Crystal; Space group; Case; Method; Calculated band gap [eV]; measured
Rh-Co compound RhCo; Pmmn, #59; (100) face, 5.2 Å thick film; optB88-vdW; 0.00; -
Te (tellurium); Cmmm, #65; -; r²SCAN; 0.00; Te (helical chains): band gap = 0.33 eV
cubic cadmium(II) selenide; F4̄3m, #216; -; optB88-vdW; 0.36; band gap = 1.7 eV (sphalerite, 300 K, direct)
vacancy-ordered double perovskite rubidium hexachlorotitanate(IV); -; -; HSE03; 3.20; -
rock salt sodium iodide; -; -; GW (G₀W₀@PBE); 5.78; band gap = 5.9 eV
Na₂BrF(110); P4/mmm, #123; 14.0 Å thick film; GGA-PBE; 4.36; -
AlSb; F-43m; (110) surface, 10.9 Å film; GGA-PBEsol; 0.44; bulk AlSb (F-43m): band gap = 1.6 eV
SbTe₂I; Pmma, #51; -; GGA-PBEsol; 0.00; -
copper indium gallium oxide Cu₂InGaO₄; P3̄m1, #164; -; HSEsol; 1.62; -
hexagonal zinc(II) sulfide; -; -; GGA-PBE; 2.29; band gap = 3.91 eV (2H, 2 K, gap at Gamma)
In3P2As; I-4m2; (100) surface, 8.5 Å film; PBE+D3(BJ); 1.00; -
chalcopyrite AGS(110); I4̄2d, #122; 6.1 Å thick film; rSCAN; 2.22; bulk AgGaS2 (I-42d): band gap = 2.7 eV (77 K, photoluminescence excitation)
omega-phase hafnium metal; -; -; GGA-PBE; 0.00; Hf (phase not stated): band gap = 0 eV (a metal, no gap)
PtSeTe; -; sheet; HSE06@PBE; 1.41; -
scheelite-type PbWO4; I41/a; (001) surface, 12.2 Å film; HSE06@PBE; 4.63; bulk PbWO4 (scheelite, I41/a): band gap = 3.9 eV
B₃N₂P(100); Imm2, #44; 6.9 Å thick film; HSE06@PBE; 2.58; -
CsRbNaScF₆; F4̄3m, #216; -; revPBE; 6.86; -
scandium aluminum nitride ScAlN₂; P4/mmm, #123; -; HSE; 1.76; -
Cd5S4Se; Imm2; (100) surface, 6.2 Å film; HSE06@PBE; 2.54; -
θ-aluminium oxide(100); C2/m, #12; 17.0 Å thick film; DFT-LDA; 4.46; bulk Al2O3 (θ, C2/m): band gap = 7.4 eV
antifluorite potassium chloroplatinate; -; -; PBE0@PBE; 3.88; -
PbCaTiRuO₆; I4̄, #82; -; DFT-LDA; 0.00; -
InAl₂PAs₂(100); Imm2, #44; 8.2 Å thick film; HSE06@PBE; 1.92; -
RuPtGeSi; P2₁, #4; -; revPBE; 0.00; -